Computed values

crystal  space group  case  functional  remark  result  experimental value
MoNiCu  I4mm, tetragonal  -  HSE06  -  elastic constant C13 153.5 GPa; elastic constant C33 272.6 GPa; elastic constant C44 128.2 GPa; Poisson's ratio (Hill average) 0.309; longitudinal speed of sound in a polycrystal 5.824 km/s; transverse speed of sound in a polycrystal 3.064 km/s  -
CsRbBi2S4  C2  +3.6% shear strain between [100] and [010]  PET-OMat-S (machine-learned potential)  -  lowest optical phonon at the zone centre (negative if imaginary) 34.46 cm⁻¹  -
CsCuSe  Cmcm, orthorhombic  uniaxially strained by -2.4% along [100]  r²SCAN  -  lowest optical phonon at the zone centre (negative if imaginary) 23.11 cm⁻¹; mean electronic relative permittivity 4.045; long-wavelength refractive index (mean over directions) 2.011  -
ScPtF₆  P1̄, triclinic  -  HSE06  -  lowest optical phonon at the zone centre (negative if imaginary) 75.63 cm⁻¹  -
Li₂GeS₃ (lithium metathiogermanate)  Cc, monoclinic  -  r²SCAN  without LO-TO splitting  highest zone-center phonon 433 cm⁻¹  -
Ti₃AlCo₄  Im3̄m, cubic  -  PBEsol  -  bulk modulus 185 GPa  -
stannite-type copper zinc tin sulfide  -  uniaxially strained by +0.75% along [100]  r²SCAN  -  energy relative to the unstrained cell 0.187 meV/atom; uniaxial stress, positive in tension 0.401 GPa  -
CoAuCu  P3m1  +3% biaxial strain in the (11-20) plane  MACE-MPA-0 (machine-learned potential)  -  volume 14.6 Å³ per atom  -
MoO₂I₂  C2/c, monoclinic  -  rVV10  -  lowest optical phonon at the zone centre (negative if imaginary) 40.17 cm⁻¹  -
RuSn₄P₄  P1, triclinic  -  r²SCAN  -  lowest optical phonon at the zone centre (negative if imaginary) 93.62 cm⁻¹  -
Mn₂FeCo  Pmm2, orthorhombic  at a pressure of 4 GPa  MEAM (force field)  -  volume 11.5 Å³ per atom  -
fluorite-type PtIn₂  -  uniaxially strained by +0.75% along [110]  MACE-MPA-0 (machine-learned potential)  -  volume 22.7 Å³ per atom  unstrained PtIn2 (Fm-3m): volume = 21.48 Å³/atom (diffraction)
HgAl₂  Fm3̄m, cubic  lattice fixed to that of AuAl₂  PET-OMat-S (machine-learned potential)  without LO-TO splitting  highest zone-center phonon 272 cm⁻¹  -
MgCdZnO₃  P6₃mc, hexagonal  -  PBEsol  -  volume 13.2 Å³ per atom  -
LaPt₂Zn₃  P6/mmm, hexagonal  -  HSE06  without LO-TO splitting  highest zone-center phonon 226 cm⁻¹  -
HfTi₃Ga₄Sb₄  I4mm, tetragonal  -  PET-OMat-S (machine-learned potential)  -  transverse speed of sound in a polycrystal 2.250 km/s; elastic Debye temperature 275.5 K  -